{"compound": "W₃Ag", "space_group": "No. 65", "system": "under an applied pressure of 4.5 GPa", "method": "CHGNet 0.3.0 (machine-learned potential)", "cell volume per atom [Å3/atom]": 16.2}
{"compound": "ScInY₂O₆", "space_group": "No. 146", "method": "SevenNet-l3i5+D3(BJ) (machine-learned potential)", "GH [GPa]": 61.02, "Hill Young's modulus EH [GPa]": 161.0, "second-order elastic constant C11 [GPa]": 267.6, "second-order elastic constant C12 [GPa]": 143.0, "second-order elastic constant C13 [GPa]": 99.51, "second-order elastic constant C33 [GPa]": 172.3}
{"compound": "SbSe₃", "space_group": "No. 123", "method": "DFT-PBEsol", "remark": "doubtful", "average band velocity magnitude at EF [10⁵ m/s]": 10.58}
{"compound": "Ir₃Ni₅", "space_group": "No. 35", "method": "PET-OMat-S (machine-learned potential)", "GH [GPa]": 108.5, "Hill Young's modulus EH [GPa]": 283.4, "VRH Poisson's ratio": 0.306, "polycrystalline longitudinal elastic wave velocity vl [km/s]": 5.146, "speed of sound (shear waves, polycrystal) [km/s]": 2.722, "Debye temperature (elastic) [K]": 392.1}
{"compound": "GeBiSbSe₄", "system": "freestanding sheet, strained -1.2% along both in-plane axes", "method": "PET-OMat-S (machine-learned potential)", "E(ε) − E(0) [meV per atom]": 1.537, "average in-plane stress (tensile positive) [N/m]": -1.012}
{"compound": "VTi₂ZrN₄", "space_group": "No. 10", "system": "(010) in-plane biaxial strain of +2%", "method": "DFT-PBEsol", "theoretical electronic band gap [eV]": 0.00}
{"compound": "ideal beta-cristobalite silicon(IV) oxide", "system": "+2.4% uniaxial deformation along [111]", "method": "DFT-PBE", "theoretical electronic band gap [eV]": 5.20, "experiment": "unstrained SiO2 (quartz, P3121): band gap = 9.0 eV (approximate)"}
{"compound": "In3GaSe4", "space_group": "P3m1", "method": "PET-OMat-S+D3(BJ) (machine-learned potential)", "lowest zone-center optical phonon frequency (negative if imaginary) [cm-1]": 17.94}
{"compound": "NbMo2ReS8", "system": "sheet, +3% biaxial strain in its plane", "method": "DFT-PBE", "electron affinity χ [eV]": 4.90}
{"compound": "PbMgFeH₆", "space_group": "No. 216", "method": "DFT (r2SCAN)", "CBM effective mass [m₀]": 0.85}
{"compound": "MoCo₃Ge₄", "space_group": "No. 146", "method": "RPBE", "net magnetic moment μ [μB per atom]": 0.12}
{"compound": "cubic perovskite silver tantalate", "system": "(001) in-plane biaxial strain of -3%", "method": "DFT (r2SCAN)", "CBM effective mass [m₀]": 0.35}
{"compound": "Ge₃As₄", "space_group": "No. 176", "method": "rSCAN", "density of states within about 0.4 eV of the Fermi energy [states/eV per atom]": 0.225}
{"compound": "InGa₃O₆", "space_group": "No. 8", "system": "-1% uniaxial deformation along [100]", "method": "vdW-DF2", "theoretical lowest direct band-gap energy E_dir [eV]": 1.054, "experiment": "In0.5Ga1.5O3 (alloy, monoclinic beta-Ga2O3 type (dominant), C2/m): band gap = 4.55 eV (film)"}
{"compound": "HfSiC₂", "space_group": "No. 160", "system": "(0001) in-plane biaxial strain of +1%", "method": "DFT-PBEsol", "E(ε) − E(0) [meV per atom]": 2.632, "average in-plane normal stress (+ tensile, − compressive) [GPa]": 3.252}
{"compound": "Ba₄Bi₃", "space_group": "No. 220", "system": "under biaxial strain of +1.5% in the (111) plane, other dimensions fixed", "method": "DFT-PBEsol", "remark": "doubtful", "density of states within about 0.4 eV of the Fermi energy [states/eV per atom]": 0.626}